Simulation summary

Q: What does PBEsol give for Sc$_2$RhCu (No. 225)?
A: The V/N is 16 Å3/atom.

Task: estimate the vdW-DF-cx result for P (phosphorus) (No. 71) (at 4 GPa).
Answer: V/N 14 Å3/atom
Measurements on P (Cmce) at ambient pressure find a volume of 19.03 Å³/atom (293 K, diffraction).

Task: estimate the PET-OMat-S (machine-learned potential) result for Hf2Ir5Mn (Amm2).
Answer: V/N 16 Å3/atom

Q: What does HSE06 give for Ga$_3$Al$_2$P$_4$Sb (No. 44) (+4.5% (001) biaxial strain)?
A: The V/N is 23 Å3/atom.

Task: estimate the r2SCAN result for SrCu$_2$SbF$_8$ (No. 2).
Answer: V/N 14 Å3/atom

Task: estimate the rVV10 result for C$_8$H$_{18}$N$_2$Te$_4$ (No. 12).
Answer: V/N 13 Å3/atom

Q: What does PET-OMat-S+D3(BJ) (machine-learned potential) give for Li$_2$Ta$_2$SeTe$_3$ (No. 156) (at 1 GPa)?
A: The V/N is 20 Å3/atom.

Task: estimate the HSE06+D3(BJ) result for C$_{20}$H$_{20}$F$_6$O$_4$PS$_{12}$ (No. 2).
Answer: V/N 12 Å3/atom
As measured, it has a volume of 12.20 Å³/atom (293 K, diffraction).

Q: What does PET-OMat-S (machine-learned potential) give for ZnHg$_4$Se$_2$Te$_3$ (No. 12)?
A: The V/N is 27 Å3/atom.

Q: What does r2SCAN give for TaIr (No. 62) (remark: doubtful)?
A: The V/N is 16 Å3/atom.
Experimentally, TaIr (Pmma) has a volume of 15.47 Å³/atom (diffraction).

Q: What does HISS give for Sc2FeGa4Ge2 (I4/mmm)?
A: The V/N is 17 Å3/atom.

Task: estimate the PBEsol result for Ce$_2$ZnNiN (No. 123).
Answer: V/N 18 Å3/atom

Task: estimate the r2SCAN result for SnGePb$_6$ (No. 25) (at 1.5 GPa).
Answer: V/N 37 Å3/atom

Q: What does MACE-MPA-0 (machine-learned potential) give for CsPbInCl6 (P312) (+1.5% biaxial strain in the (0001) plane)?
A: The V/N is 40 Å3/atom.

Task: estimate the LDA result for CBr3F (Pnma) (at 6 GPa).
Answer: V/N 18 Å3/atom

Q: What does PET-OMat-S (machine-learned potential) give for CoGe$_2$ (cobalt digermanide) (No. 12)?
A: The V/N is 15 Å3/atom.

Task: estimate the PET-OMat-S (machine-learned potential) result for NiIr2Cu21 (P2/m).
Answer: V/N 12 Å3/atom

Task: estimate the r2SCAN+D3(BJ) result for SnTe$_2$ (tin ditelluride) (No. 14).
Answer: V/N 37 Å3/atom

Q: What does BLYP give for antiperovskite Ni$_3$GaC?
A: The V/N is 12 Å3/atom.

Q: What does PBEsol give for CsRbF$_4$ (No. 12)?
A: The V/N is 19 Å3/atom.

Q: What does HSE06 give for La2C2P4ClF (Pm)?
A: The V/N is 22 Å3/atom.

Task: estimate the MACE-MPA-0 (machine-learned potential) result for Ca$_4$Bi$_4$O$_8$IBr$_3$ (No. 8) (-0.5% (010) biaxial strain).
Answer: V/N 21 Å3/atom

Q: What does PET-OMat-S (machine-learned potential) give for SmCoGa (No. 129)?
A: The V/N is 20 Å3/atom.
When SmCoGa (Pnma) is measured, the volume is 18.65 Å³/atom (diffraction).

Task: estimate the AM05 result for A15 triniobium aluminide (No. 223).
Answer: V/N 17 Å3/atom

Task: estimate the SevenNet-0 (machine-learned potential) result for BaNa$_2$GeSSe$_3$ (No. 8) (+2% (001) biaxial strain).
Answer: V/N 29 Å3/atom

Task: estimate the LAK result for TlHgBr$_3$ (No. 221).
Answer: V/N 36 Å3/atom

Q: What does PET-OMat-S (machine-learned potential) give for Co$_3$Ni (No. 123)?
A: The V/N is 11 Å3/atom.

Q: What does PBEsol give for RhSn (No. 62) (+2.4% (100) biaxial strain)?
A: The V/N is 19 Å3/atom.
In the lab, unstrained RhSn (P213) shows a volume of 16.92 Å³/atom (diffraction).

Task: estimate the PBE result for Sc$_2$Fe$_3$CoSi$_4$ (No. 28).
Answer: V/N 13 Å3/atom

Task: estimate the PBEsol result for V4CrMn (P4/mmm).
Answer: V/N 12 Å3/atom

Task: estimate the PBEsol result for Si4Ge3Sn (Amm2) (at 4 GPa).
Answer: V/N 22 Å3/atom

Task: estimate the MACE-MPA-0 (machine-learned potential) result for Ti$_2$CrPt$_9$ (No. 123) (-2% (110) biaxial strain).
Answer: V/N 15 Å3/atom